When Al<sub>2</sub>CuMo (space group P4/mmm, no. 123) is calculated with HISS (remark: without LO-TO splitting), the top zone-centre optical mode is 378 cm^-1.

We ran optB88-vdW on Al<sub>2</sub>Ga<sub>3</sub>InSb<sub>6</sub> (space group C222, no. 21) and found that its calculated lowest direct band-gap energy E<sub>dir</sub> is 0.236 eV.

We ran r2SCAN+D3(BJ) on TiSn2Se6 (space group P-31m) (remark: without LO-TO splitting) and found that its top zone-centre optical mode is 262 cm^-1.

When SSeZr (space group P2<sub>1</sub>/m, no. 11) (+0.75% biaxial strain in the (100) plane) is calculated with DD-r2SCANH, the calculated energy band gap is 1.60 eV. When unstrained SSeZr (alloy, P-3m1) is measured, the band gap is 1.32 eV (optical absorption).

We ran DFT-PBEsol on C<sub>5</sub>Si<sub>3</sub>Ta<sub>2</sub> (space group P3m1, no. 156) (-2.25% uniaxial strain along [0001], other dimensions held) and found that its DOS within ~0.2 eV of E<sub>F</sub> is 0.283 states/eV per atom, its strain energy is 7.487 meV atom⁻¹ and its uniaxial normal stress (compression negative) is -9.245 GPa.

When AsBa<sub>2</sub>In<sub>2</sub>P<sub>3</sub>Sr (space group Cm, no. 8) is calculated with DFT-r2SCAN, the CBM effective mass is 0.31 m0.

We ran DFT-HSE06 on GePRh<sub>2</sub>Sr (space group I4mm, no. 107) and found that its calculated energy band gap is 0.00 eV.

We ran DFT (LDA) on CrV<sub>4</sub> (space group R-3m, no. 166) (at 12 GPa) and found that its DOS within ~0.2 eV of E<sub>F</sub> is 1.313 states/eV per atom.

When BiC<sub>2</sub>InY<sub>6</sub> (space group Fm-3m, no. 225) is calculated with MACE-MPA-0 (machine-learned potential), the Hill-averaged Poisson ratio is 0.225, the v<sub>L</sub> (polycrystal) is 4.956 km s⁻¹, the speed of sound (shear waves, polycrystal) is 2.952 km s⁻¹ and the Θ<sub>D</sub> (elastic) is 339.6 K.

When Ba<sub>2</sub>O<sub>8</sub>Sn<sub>3</sub> (space group C2/m, no. 12) (+1.5% biaxial strain in the (001) plane) is calculated with DFT-HSE06, the minimum optical phonon frequency ω<sub>min</sub> at the Γ point (imaginary modes negative) is 96.71 cm^-1.

When Mg<sub>4</sub>STe<sub>3</sub> (space group R3m, no. 160) is calculated with vdW-DF-cx, the atomic volume is 31.5 Å^3/atom.

When Ba<sub>3</sub>Ca<sub>4</sub>O<sub>7</sub> (space group Immm, no. 71) is calculated with DSH, the calculated energy band gap is 5.33 eV.

We ran rev-vdW-DF2 on copper nitride (Cu<sub>3</sub>N) (space group Pm-3m, no. 221) and found that its atomic volume is 14.1 Å^3/atom. In the lab, Cu3N (Pm-3m) shows a volume of 13.87 Å³/atom (diffraction).

When Na<sub>7</sub>O<sub>6</sub>Ta (space group R3, no. 146) is calculated with DFT-PBEsol, the static dielectric constant ε<sub>0</sub> is 12.3.

We ran WC on AgAt<sub>4</sub>In (space group I-4, no. 82) (-0.8% biaxial strain in the (001) plane) and found that its calculated energy band gap is 1.17 eV.

We ran DFT-r2SCAN on BaLi<sub>2</sub>Sb<sub>2</sub>Sr (space group P-4m2, no. 115) and found that its CBM effective mass is 1.01 m0.

We ran DFT-PBEsol on BaCu<sub>2</sub>MgP<sub>2</sub> (space group P-3m1, no. 164) (+1% biaxial strain in the (11-20) plane, other dimensions held) and found that its DOS within ~0.2 eV of E<sub>F</sub> is 0.112 states/eV per atom, its strain energy is 2.066 meV atom⁻¹ and its average in-plane normal stress (+ tensile, − compressive) is 1.768 GPa.

When Ag<sub>4</sub>CoSn (space group C2/m, no. 12) is calculated with WC, the magnetization M is 0.27 μB/atom.

When HfO<sub>5</sub>Sc<sub>2</sub> (space group C2/c, no. 15) is calculated with HLE16 (remark: doubtful), the harmonic mean of the directional hole effective masses is 2.734 m0.

We ran PET-OMAD-S (machine-learned potential) on Al<sub>4</sub>MoTi<sub>3</sub> (space group C2/m, no. 12) and found that its VRH shear modulus G is 60.75 GPa, its Young's modulus E in the Hill approximation is 157.3 GPa, its Hill-averaged Poisson ratio is 0.294, its v<sub>L</sub> (polycrystal) is 6.673 km s⁻¹, its speed of sound (shear waves, polycrystal) is 3.602 km s⁻¹ and its Θ<sub>D</sub> (elastic) is 481.1 K.

When FePdPtTa (space group I-4m2, no. 119) is calculated with DFT-PBEsol (remark: without LO-TO splitting), the top zone-centre optical mode is 185 cm^-1.

When CNTiW (space group R3m, no. 160) (at 7.5 GPa) is calculated with DFT-HSE06, the DOS within ~0.2 eV of E<sub>F</sub> is 0.243 states/eV per atom and the average band velocity magnitude at E<sub>F</sub> is 8.182 10⁵ m/s.

When Ge<sub>2</sub>Si<sub>2</sub>TaTi (space group C2, no. 5) is calculated with AM05, the DOS within ~0.2 eV of E<sub>F</sub> is 0.301 states/eV per atom.

When Ag<sub>2</sub>In (space group Cmcm, no. 63) is calculated with DFT-r2SCAN, the DOS within ~0.2 eV of E<sub>F</sub> is 0.263 states/eV per atom, the polarization-averaged intraband plasma energy is 7.939 eV and the bulk resistivity × MFP, directional mean is 10.32 10⁻¹⁶ Ω m².

When Cd<sub>2</sub>Se<sub>3</sub>TeZn<sub>2</sub> (space group R3m, no. 160) is calculated with r2SCAN+rVV10, the atomic volume is 26.8 Å^3/atom.

When Al<sub>3</sub>InSe<sub>4</sub> (space group Pm-3m, no. 221) (-0.8% uniaxial strain along [110]) is calculated with DFT-r2SCAN (remark: doubtful), the DOS within ~0.2 eV of E<sub>F</sub> is 0.463 states/eV per atom.

We ran rVV10 on CdGeSe<sub>2</sub> (space group P4/mmm, no. 123) (remark: without LO-TO splitting) and found that its top zone-centre optical mode is 142 cm^-1.

When Au<sub>5</sub>Ta (space group C2/m, no. 12) is calculated with HISS+SOC, the atomic volume is 17.3 Å^3/atom.

When Cu<sub>2</sub>MgZn (space group P4/mmm, no. 123) is calculated with DFT-PBEsol, the formation energy is -0.07 eV atom⁻¹.

We ran DFT-PBEsol on uranium nitride bromide (UNBr) (space group P4/nmm, no. 129) (remark: doubtful) and found that its DOS within ~0.2 eV of E<sub>F</sub> is 1.414 states/eV per atom, its near-E<sub>F</sub> spin polarization is 99.60 % and its largest single-site spin moment (m<sub>max</sub>) is 1.520 Bohr magnetons.

We ran DFT-PBEsol on GeSi<sub>2</sub>Sn<sub>2</sub> (space group R-3m, no. 166) (+0.8% biaxial strain in the (0001) plane) and found that its minimum optical phonon frequency ω<sub>min</sub> at the Γ point (imaginary modes negative) is 29.92 cm^-1.

When Br<sub>2</sub>FLa (space group P6<sub>3</sub>/mmc, no. 194) (-1.5% uniaxial strain along [11-20]) is calculated with PET-MAD-S 1.6+D3(BJ) (machine-learned potential), the strain energy is 1.521 meV atom⁻¹ and the uniaxial normal stress (compression negative) is -1.190 GPa.